PBEsol gives Rb₆PdGe₂ (space group R3̄m, rhombohedral) an average volume per atom of 39.5 Å^3/atom.

HSE06 gives InNbO₃ (space group C2/m, monoclinic) an average volume per atom of 17.4 Å^3/atom.

HSE06 gives KBiO₂ (space group C2/c, monoclinic) an average volume per atom of 19.7 Å^3/atom. Experiment gives KBiO2 (C2/c) a volume of 18.92 Å³/atom (diffraction).

r2SCAN predicts that Na₂BiO₃ (space group C2/c, monoclinic) has an average volume per atom of 13.3 Å^3/atom.

r2SCAN predicts that MnFe₄Si₃ (space group Amm2, orthorhombic) has an average volume per atom of 11.7 Å^3/atom.

r2SCAN predicts that Ta2NbSe2S4 (space group Cm) has an average volume per atom of 21.7 Å^3/atom.

r2SCAN gives AlSiPo (space group R3̄m, rhombohedral) an average volume per atom of 29.4 Å^3/atom.

r2SCAN+rVV10 gives Mg2ZnP2 (space group P3m1) an average volume per atom of 18.1 Å^3/atom.

r2SCAN gives Li₂V₆O₁₃ (space group C2/m, monoclinic) an average volume per atom of 11.0 Å^3/atom. As measured, Li2V6O13 (C2/m) has a volume of 11.09 Å³/atom (293 K, diffraction).

r2SCAN predicts that HfTa₅C₆ (space group C2/m, monoclinic) has an average volume per atom of 11.3 Å^3/atom.

r2SCAN predicts that CaCd₃ (space group Pnma, orthorhombic) has an average volume per atom of 24.6 Å^3/atom.

r2SCAN+rVV10 predicts that SrAu2In2 (space group Pnma) has an average volume per atom of 24.3 Å^3/atom. When it is measured, the volume is 24.10 Å³/atom (273 K, diffraction).

r2SCAN+rVV10 gives Ca3Sb2O (space group Cmcm) an average volume per atom of 25.0 Å^3/atom.

r2SCAN gives HfBe₂ (space group P6/mmm, hexagonal) an average volume per atom of 13.1 Å^3/atom.

r2SCAN gives VAs (space group Cmcm) an average volume per atom of 16.4 Å^3/atom.

r2SCAN predicts that OsAl15C8 (space group P3m1) has an average volume per atom of 13.0 Å^3/atom.